Computed values

tantalum pentoxide in I4/mmm, tetragonal; PBE0@PBE; computed smallest direct gap 4.130 eV [observed: Ta2O5 (Amm2): band gap = 4.0 eV (powder, diffuse reflectance)]
YSc2InN4 in Pmmm, +3% biaxial strain in the (100) plane; GGA-PBEsol; computed smallest direct gap 0.613 eV
GeSi2O6 in C222, -1.5% biaxial strain in the (001) plane, other dimensions held; HSE06@PBE; computed smallest direct gap 6.581 eV
tin selenide, two-dimensional structure, biaxial in-plane strain ε = -1%; GGA-PBEsol (remark: doubtful: the k-points may have missed a band edge, or a crossing of bands); computed smallest direct gap 0.666 eV
silicon carbide in P3m1, trigonal; GW (G0W0 from PBE); computed smallest direct gap 3.108 eV [observed: SiC (3C, F-43m): smallest direct gap = 6.0 eV (298 K)]
AgBiO2 in C2/c; revPBE; computed smallest direct gap 1.676 eV
wurtzite gallium arsenide in P6₃mc, hexagonal, +1.5% isotropic strain within the (0001) plane; HSE; computed smallest direct gap 1.148 eV [observed: unstrained GaAs (F-43m): band gap = 1.42 eV (300 K, bulk)]
zinc-blende silver chloride, +3% [110] uniaxial strain; HSE06@PBE; computed smallest direct gap 2.703 eV [observed: unstrained AgCl (Fm-3m): smallest direct gap = 5.1 eV (roughly, at an unstated temperature, from the absorption edge)]
HfSi₅N₈ in I4̄, tetragonal; RPBE; computed smallest direct gap 3.579 eV
ordered In₀.₅Ga₀.₅N in P3m1, trigonal; HSE; computed smallest direct gap 1.275 eV [observed: In0.5Ga0.5N (alloy, wurtzite, P63mc): band gap = 1.75 eV (film, 295 K, optical absorption)]
BaCaTi₂O₆ in P4/mmm, tetragonal, -2.4% isotropic strain within the (110) plane; HSE03; computed smallest direct gap 3.094 eV
Al₂SiO₅ in Cmcm, orthorhombic; r²SCAN; computed smallest direct gap 6.589 eV [observed: Al2SiO5 (Pnma): band gap = 9.1 eV (single crystal, XPS valence edge plus core-level electron energy loss onset)]
CdZn4S5 in R3m, +2% uniaxial strain along [0001], other dimensions held; GGA-PBEsol; computed smallest direct gap 1.399 eV [observed: CdZn4S5 (alloy, F-43m): band gap = 3.25 eV (film, 190 nm, optical absorption)]
lithium metaphosphate in R3m, rhombohedral; optB88-vdW; computed smallest direct gap 2.970 eV
Cu₄SnP₁₀ in R3m, rhombohedral; r²SCAN; computed smallest direct gap 0.899 eV
I-AuBr in I41/amd; B3LYP; computed smallest direct gap 3.038 eV
tetragonal hafnium oxide, -1% [001] uniaxial strain; GW (G0W0 from PBE); computed smallest direct gap 6.168 eV [observed: unstrained HfO2 (monoclinic, P21/c): smallest direct gap = 5.61 eV (powder, 300 K, diffuse reflectance)]
cubic perovskite yttrium orthoaluminate; LDA (VWN); computed smallest direct gap 3.385 eV
ordered Mg₀.₅Zn₀.₅O in Cm, monoclinic; HSE06@PBE; computed smallest direct gap 3.710 eV [observed: Mg0.5Zn0.5O (alloy, P63mc): band gap = 4.5 eV (film)]
magnesium germanium nitride in P3m1, trigonal; PBE0; computed smallest direct gap 2.155 eV [observed: MgGeN2 (Pna21): band gap = 4.28 eV (film, optical transmittance)]
Lu₂TaNbO₈ in Immm, orthorhombic; r²SCAN; computed smallest direct gap 2.838 eV
BaCaZrTiO₆ in F4̄3m, cubic, at the lattice parameters of BaSrZrTiO₆; HSE; computed smallest direct gap 3.871 eV
ZrPtS₂Se₂, two-dimensional structure; DFT-LDA; computed smallest direct gap 0.843 eV
InGaO3 in Cm, +1.6% uniaxial strain along [001], other dimensions held; GGA-PBE; computed smallest direct gap 1.177 eV [observed: unstrained InGaO3 (β-Ga2O3 type, C2/m): band gap = 3.3 eV (approximate)]